First-principles data

We ran r²SCAN on MgNa3NbO5 [C2] and found that its mean atomic volume is 11.3 Å3/atom. We ran r²SCAN+U on F30MgV4Zr5 [P-1] and found that its mean atomic volume is 16.4 Å3/atom. When BaCoS2 (Cmme) is measured, the volume is 23.37 Å³/atom (diffraction). When BaCoS2 [P21/m] is calculated with r²SCAN, the mean atomic volume is 23.1 Å3/atom. Measurements on CoO6P2 (C2/c) find a volume of 11.84 Å³/atom (diffraction). We ran r²SCAN+U on CoO6P2 [C2] and found that its mean atomic volume is 13.1 Å3/atom. Measurements on GaMo4S8 (F-43m) find a volume of 17.77 Å³/atom (diffraction). When lacunar spinel GaMo4S8 [F-43m] is calculated with GGA-PBEsol, the mean atomic volume is 17.4 Å3/atom. When As2BaCd2 [I4/mmm] is calculated with r²SCAN+rVV10, the mean atomic volume is 26.1 Å3/atom. We ran r²SCAN on LaNbO3 [Pnma] and found that its mean atomic volume is 13.5 Å3/atom. When AuF6NiRb2 [P4/mmm] is calculated with r²SCAN+U, the mean atomic volume is 15.9 Å3/atom. We ran r²SCAN+U on Sr2CrMoO6 [C2/m] and found that its mean atomic volume is 12.1 Å3/atom. When NiTcO2(OH)2 [Fdd2] is calculated with r²SCAN, the mean atomic volume is 8.3 Å3/atom. In experiments on HfSSi (P4/nmm), the volume is 16.52 Å³/atom (diffraction). We ran r²SCAN on HfSSi [P4/nmm] (no spin) and found that its mean atomic volume is 16.6 Å3/atom. When Ni3O12Sb2Sr2 [C2/m] is calculated with r²SCAN, the mean atomic volume is 13.2 Å3/atom. When O6Pa2V [P4_2/mnm] is calculated with r²SCAN+rVV10, the mean atomic volume is 14.1 Å3/atom. When YHfNbO6 [P312] is calculated with GGA-PBE, the mean atomic volume is 13.4 Å3/atom. We ran r²SCAN+rVV10 on Ba2BiN2Nb [C2/m] (no spin) and found that its mean atomic volume is 30.9 Å3/atom. When CuF5Na3 [C2/c] is calculated with r²SCAN, the mean atomic volume is 12.6 Å3/atom. When BaCu2TiSe4 [Pbcm] is calculated with HSEsol, the mean atomic volume is 24.1 Å3/atom. We ran GGA-PBE on La2InCrO6 [P21/c] and found that its mean atomic volume is 13.2 Å3/atom. We ran r²SCAN on La2Cu9Zn8 [R-3m] and found that its mean atomic volume is 15.0 Å3/atom. We ran r²SCAN on B4CrMo [R-3m] and found that its mean atomic volume is 8.7 Å3/atom. We ran r²SCAN on AgSrO2 [C2/m] and found that its mean atomic volume is 15.4 Å3/atom. Experiment gives AgF11NaZr2 (P-1) a volume of 14.99 Å³/atom (diffraction). We ran r²SCAN on AgF11NaZr2 [P-1] and found that its mean atomic volume is 15.3 Å3/atom. We ran r²SCAN+U on kieserite-type MnSeO4·H2O and found that its mean atomic volume is 11.6 Å3/atom. We ran r²SCAN on Cu2Te [P6/mmm] and found that its mean atomic volume is 23.2 Å3/atom.